DFT results

spinel zinc gallate (space group Fd-3m, No. 227) / PBEsol / G-modulus: 82 GPa / elastic modulus: 215 GPa; vs lab value: Young's modulus = 227 GPa (polycrystal)
niobium cobalt silicide Nb4CoSi (space group P4/mcc, No. 124), (102)-oriented surface, no spin / r2SCAN / surface energy: 2.68 J/m^2
barium gadolinium chloride BaGdCl5 (space group C2/c, No. 15) / r2SCAN / crystal density: 4.28 g/cm³ / energy above the convex hull of competing phases: 1 meV atom⁻¹ / cohesive energy (E_coh): 4.56 eV/atom
manganese iron silicide Mn3FeSi4 (space group R3, No. 146) / r2SCAN / lowest antisite pair formation energy: 0.06 eV
Y7Mn8ScTe8O48 (space group P-1, No. 2) / r2SCAN+U (remark: the magnetic order is undecided) / net spin moment: 0.00 μB per atom
thorium thallium carbide Th3TlC (space group Pm-3m, No. 221) / r2SCAN+rVV10 / calculated electronic band gap: 0.00 eV
distorted infinite-layer CaFeO2 (110) / HSE06, as a correction to r2SCAN (remark: about 2.1 eV less on a face of like energy) / HSE06 electron affinity: 3.42 eV / ionization energy I from DFT-HSE06: 5.85 eV
lithium nickel oxide LiNi2O4 (space group Imma, No. 74), (001)-oriented surface / r2SCAN+U+rVV10 (remark: may be polar) / surface energy: 1.28 J/m^2
Mg2GeS4 (space group Pnma, No. 62), Tl substitutional on Mg / r2SCAN, against HSE06's band edges / donor transition level below the conduction band minimum: 1.66 eV / acceptor ionization energy: 2.24 eV / energy separation between the deepest defect level and the nearest band edge: 1.66 eV
ScF3 (space group P6/mmm) / r2SCAN / compression modulus: 72 GPa; vs lab value: ScF3 (Pm-3m): bulk modulus = 60 GPa (powder, high-pressure diffraction in silicone oil)
BaGa4O7 (space group C2/c) / HSE06 / calculated minimum vertical gap between the valence and conduction bands: 4.25 eV / bandgap calculated with spin–orbit coupling (SOC): 4.25 eV
iridium zinc silicide Ir2ZnSi (space group P4/mmm, No. 123), (102)-oriented surface / r2SCAN / work function: 5.19 eV
strontium ruthenium oxide SrRu3O9 (space group P21/m, No. 11), neutral O vacancy, O-rich / r2SCAN / defect formation energy: 0.82 eV
cerium ruthenium antimonide CeRu4Sb12 (space group Im-3, No. 204) / r2SCAN / calculated electronic band gap: 0.00 eV; vs lab value: optical gap = 0.05 eV (filled skutterudite, zero gap from resistivity, optical)
barium tin oxide Ba2Sn3O8 (space group C2/m, No. 12), (100)-oriented surface, atoms: as cut / r2SCAN / semilocal ionization energy: 2.18 eV / electron affinity Eea calculated with a semilocal XC functional: -0.67 eV
Y2IrGa3 (space group Cm) / r2SCAN+rVV10 / G-modulus: 48 GPa / elastic modulus: 123 GPa